Computed values

| crystal | space group | case | functional | remark | result | expt. |
|---|---|---|---|---|---|---|
| pyrochlore Lu2V2O7 | Fd-3m | at 6 GPa | MACE-MPA-0 (machine-learned potential) | - | lowest zone-center optical phonon frequency (negative if imaginary) 61.96 1/cm | - |
| Tl4SbAsBi2 | I-4 | - | r2SCAN+SOC | - | heat of formation 0.10 eV atom⁻¹ | - |
| SrCu2GeSi | I4mm | - | DFT-LDA | - | density of electronic states g(E) within roughly 0.2 eV on either side of the Fermi level 0.321 states/eV per atom | - |
| Ni2Ga2Sn | P-3m1 | -3% biaxial strain in the (0001) plane | DFT (PBEsol) | without LO-TO splitting | highest Γ-point phonon frequency 251 1/cm | - |
| BaSr5Si2O10 | Fmm2 | - | HSE06 hybrid DFT | - | computed energy band gap 5.23 eV | - |
| Mg2SnGeAs4 | I-4 | - | HSE06 hybrid DFT | - | computed energy band gap 1.37 eV | - |
| alpha-KHF2 | I4/mcm | - | DFT (PBEsol) | without LO-TO splitting | highest Γ-point phonon frequency 1786 1/cm | highest zone-centre phonon 1450 cm⁻¹ (infrared absorption between 90 and 293 K) |
| ScZrRhCu | F-43m | biaxially strained by +0.75% in the (001) plane | r2SCAN meta-GGA | - | ρ 7.266 g/cm^3; mean NN distance 2.822 Å; d_min(Cu–first shell) 2.822 Å; longest Cu–X distance (X = first-shell neighbor) 2.822 Å; strain component in the direction normal to (001) -0.905 % | - |